Computed values

1. orthorhombic titanium disilicide (space group Immm): WC density of electronic states g(E) within roughly 0.2 eV on either side of the Fermi level 0.460 states/eV per atom, mean magnitude of the group velocity on the Fermi surface 5.917 10⁵ m/s
2. monoclinic HfTi2VN4 (space group P2/m): PET-OMat-S (machine-learned potential) enthalpy of formation -1.57 eV per atom
3. orthorhombic Al3As2Sb (space group Imm2): DFT-r2SCAN CBM effective mass 0.33 m_e
4. PbFe2ZrO6 (space group R3): DFT-PBE max. atomic spin moment ms 3.740 μB
5. stannite Cu2HgGeS4, +2.25% biaxial strain in the (001) plane: DFT-PBEsol (remark: without LO-TO splitting) maximum zone-center phonon frequency (no LO-TO splitting) 357 1/cm
6. trigonal B2NSb (space group P3m1), +1% biaxial strain in the (0001) plane: DFT-PBE calculated band gap 0.00 eV
7. cubic CoNiSi (space group F-43m): DFT-PBEsol density of electronic states g(E) within roughly 0.2 eV on either side of the Fermi level 1.462 states/eV per atom, mean magnitude of the group velocity on the Fermi surface 2.077 10⁵ m/s, spin polarization around the Fermi energy -59.47 %, max. atomic spin moment ms 0.973 μB
8. rhombohedral MgAl2ZrO6 (space group R32), at 6 GPa: PBE+D2 calculated band gap 3.80 eV
9. orthorhombic Si2GeO6 (space group C222): LAK (remark: doubtful: it includes the strain energy of another functional's geometry) enthalpy of formation -2.64 eV per atom
10. trigonal Cs4Au6S5 (space group P31m), at 2 GPa: DFT-r2SCAN lattice parameter a 10.17 Å, lattice parameter c 5.018 Å, density ρ 6.927 g/cm^3, avg. NN distance rNN 2.612 Å, smallest first-neighbour distance of gold 2.309 Å, d_max from Au to its first coordination shell 2.313 Å [experiment: Cs4Au6S5 (P31m) at ambient pressure: a = 10.243, c = 5.29 Å (diffraction)]
11. trigonal Li2F (space group P-3m1): SevenNet-0 (machine-learned potential) bulk elastic modulus 40 GPa
12. MnP-type FeP (space group Pnma): WC (remark: doubtful) density of electronic states g(E) within roughly 0.2 eV on either side of the Fermi level 0.262 states/eV per atom
13. antifluorite Na2Se (space group Fm-3m), -2% uniaxial strain along [001]: DFT-PBE lowest q = 0 optical phonon frequency ν_opt (minus sign if imaginary) 155.9 1/cm, average ε∞ 3.906
14. cubic CsPbBr3 (space group Pm-3m), -2% biaxial strain in the (111) plane: DFT-PBE V/N 42.7 Å³/atom [experiment: unstrained CsPbBr3 (Pm-3m): volume 40.45 Å³/atom (diffraction)]
15. tetragonal Na2Mg5Sn3 (space group I4/mmm): DFT (LDA) V/N 24.5 Å³/atom
16. InSbTe3 (space group R3m): PBE+D3(BJ) V/N 30.8 Å³/atom